DFT results

compound & space group & method & result & experimental value \\
\hline
C15 Pt$_2$La & Fd-3m & r2SCANh & volume 19.8 Å³ per atom & volume 19.58 Å³/atom (diffraction) \\
rhombohedral KAl$_3$S$_2$O$_{14}$H$_6$ & R-3m & vdW-DF3-opt2, Reuss's bound, as under hydrostatic pressure & bulk modulus 61 GPa & - \\
gamma-InSe & R3m & rVV10 & lattice constant a 4.125 Å; lattice constant c 25.059 Å & a = 4.015 Å (rhombohedral) \\
orthorhombic In$_4$Ba$_5$Te$_4$S$_7$ & Imm2 & PBE0 & computed band gap 2.73 eV & band gap 2.13 eV (optical absorption edge) \\